| Formula | Space group | System | Theory | Result | experiment |
|---|---|---|---|---|---|
| trigonal BaMnP2S8 | P-3 | - | r2SCAN | Ba-projected ⟨ωph⟩ 66 cm^-1; Mn-projected ⟨ωph⟩ 210 cm^-1; P-projected ⟨ωph⟩ 378 cm^-1; S-projected ⟨ωph⟩ 232 cm^-1 | - |
| Bi2Ru2O7 | Fd-3m | Ru 3d core level, reference: ruthenium, in space group 194 | r2SCAN | Fermi-level-referenced binding energy (BE) 280.42 eV; BE shift 0.42 eV; initial-state BE shift 0.83 eV; screening contribution to the core-level shift -0.40 eV | - |
| monoclinic H2O5V2 | C2/m | - | HSE06 | electronic contribution to the dielectric constant 4.96; index of refraction (n) 2.23; double refraction 0.624; reflectance in the transparent region below the gap 0.145; electronic dipole polarizability 11.6 Å³ per formula unit | - |
| SmBi2O4I | P4/mmm | at 600 K | r2SCAN | cutoff frequency for 50% of the phonon heat transport in 100 nm grains 70 cm^-1; cutoff frequency for 90% of the phonon heat transport in 100 nm grains 312 cm^-1 | - |
| triclinic O7V2Y2 | P-1 | temperature: 300 K | r2SCAN+U | ω at 50% κph accumulation 57 cm^-1; ω at 90% κph accumulation 148 cm^-1 | - |
| tetragonal CdCu2S4Si | I-42m | - | r2SCAN | static dielectric constant κ 9.5 | - |
| epsilon-molybdenum trioxide | - | mobile electrons | r2SCAN + spin-orbit coupling | Seebeck coefficient (1e+18 cm⁻³ doping, 600 K) -685 μV/K; Seebeck coefficient (1e+19 cm⁻³ doping, 600 K) -487 μV/K; Seebeck coefficient (1e+20 cm⁻³ doping, 600 K) -291 μV/K; Seebeck coefficient (1e+21 cm⁻³ doping, 600 K) -114 μV/K | - |
| tetragonal F6MgZn2 | P4_2/mnm | - | r2SCAN | electronic contribution to the dielectric constant 2.25; lattice contribution to the static dielectric constant 4.38; index of refraction (n) 1.50; double refraction 0.027; reflectance in the transparent region below the gap 0.040; electronic dipole polarizability 7.13 Å³ per formula unit | - |
| tetragonal Bi2Hf2Ni4Sb2Zr | I-42m | temperature: 600 K | r2SCAN | lattice thermal conductivity along the a axis within a single 100 nm grain 2.4 W m-1 K-1; grain-interior phonon thermal conductivity parallel to b at 100 nm grain size 2.4 W m-1 K-1; lattice thermal conductivity along the c axis within a single 100 nm grain 2.4 W m-1 K-1 | - |
| La2NiPdO6 | P21/c | - | r2SCAN+U | formation energy relative to the convex hull 0.0 meV per atom; mass per unit volume 7.27 g cm⁻³ | - |
| trigonal Cu2GeS4Sr | P3_221 | - | r2SCAN | atomic volume 20.7 Å³ per atom | Cu2GeS4Sr (P32): volume 20.81 Å³/atom (diffraction) |
| monoclinic La4SbSeTe2 | P2/m | - | r2SCAN+rVV10 | calculated E_gap with SO coupling 0.00 eV | - |